Simulation summary

tetragonal double perovskite strontium zinc tungstate, substitutional Sc impurity at the Sr site, 1/6 substitution
functional: r2SCAN
lattice constant a: 5.532 Å
lattice constant c: 7.989 Å
change in volume per atom: -2.034 %

gamma-gallium(II) selenide in R3m, substitutional Sc impurity at the Ga site (site 2 of 2), 1/14 substitution
functional: PET-OMat-S+D3(BJ) (machine-learned potential)
remark: doubtful: this method may have relaxed the cell to another structure than the given one
substitution energy: -0.88 eV

Al3In2P2Sb3 in Imm2
functional: PBEsol
remark: doubtful
electron effective mass: 0.09 m_e

YCuSi in Pmmm
functional: HSE06
density of states within about 0.4 eV of the Fermi level: 0.356 states/eV per atom

Na3AlAs2 in Ibam
functional: r2SCAN
lattice constant a: 6.933 Å
lattice constant b: 13.55 Å
lattice constant c: 6.168 Å
observed: a = 6.895, b = 13.604 Å (diffraction, on the paper's own axes)

Cs2RbI3Br6 in C2/m
functional: r2SCAN
volume: 39.9 Å³/atom

TiNbMoCo in F-43m, neutral vacancy on the Co sublattice, 32-atom simulation cell, with respect to the elemental phases
functional: r2SCAN
remark: doubtful
formation energy: 2.54 eV

T-yttrium tantalate
functional: r2SCAN
calculated band gap: 4.88 eV
observed: YTaO4 (phase not stated): optical gap = 5.0 eV (luminescence excitation spectrum)

PtPdSi in P4/nmm, neutral Pt-on-Pd antisite, supercell size: 24 atoms
functional: rev-vdW-DF2
density of states within about 0.4 eV of the Fermi level: 0.215 states/eV per atom

Y4ZnAl3 in P4/mmm, (110) slab, thickness t = 12.4 Å
functional: r2SCAN
surface energy: 1.16 J/m2

Sr3Mg2Au3Sn in Amm2, (110) slab, thickness t = 8.2 Å
functional: HSE06
remark: doubtful: it includes the strain energy of another functional's geometry
surface energy: 0.73 J/m2

AgCu5 in P4/mmm
functional: r²SCAN+SOC
calculated band gap: 0.00 eV

Mg4YAu5 in P4/mmm, substitutional Cd impurity at the Mg site (next to 8 Au and 6 Mg), 1/16 substitution
functional: r2SCAN
density of states within about 0.4 eV of the Fermi level: 0.347 states/eV per atom

Ta2W2Mo in R-3m
functional: r²SCAN+SOC
calculated band gap: 0.00 eV

rutile stannic oxide, (101) slab, thickness t = 8.0 Å
functional: LDA
electron affinity: 6.69 eV
observed: SnO2 (P42/mnm): electron affinity = 4.9 eV

SrGeF6 (strontium hexafluorogermanate) in Fm-3m, (110) slab, thickness t = 5.9 Å
functional: HSE06
mean distance to the nearest neighbour: 1.860 Å
distance between the film's outermost nuclei: 5.611 Å
shortest distance between two atoms: 1.726 Å

NiAuSnSb in P3m1
functional: r2SCAN
lattice constant a: 4.138 Å
lattice constant c: 5.359 Å

WTi2O6 in P-31m, (10-10) slab, thickness t = 17.2 Å
functional: PET-OMat-S (machine-learned potential)
surface energy: 1.39 J/m2

Al3B2P3As2 in R3m, neutral As-on-Al antisite (next to 3 As and 1 P), 70-atom simulation cell, with respect to the elemental phases
functional: MACE-MPA-0 (machine-learned potential)
formation energy: 1.73 eV

La2Ag2O5 in C2/m, (100) surface, 6.1 Å film
functional: SevenNet-0 (machine-learned potential)
surface energy: 0.53 J/m2

Mo2CoAl9 in P1, neutral vacancy on the Al sublattice (site 1 of 5), supercell size: 36 atoms
functional: LDA
density of states within about 0.4 eV of the Fermi level: 0.523 states/eV per atom

CaMg2CdTe2Se2 in I4/mmm
functional: rMS-RPBEl
electron effective mass: 0.25 m_e

Nb2Ru in Fmmm
functional: PBEsol
remark: doubtful: the average over energy may be far from the value at the Fermi level itself, and can even change the other way
density of states within about 0.4 eV of the Fermi level: 0.887 states/eV per atom

ZrMoSi4C6 in Pmm2, substitutional Sc impurity at the Zr site, 1/4 substitution
functional: HSE06
substitution energy: -0.10 eV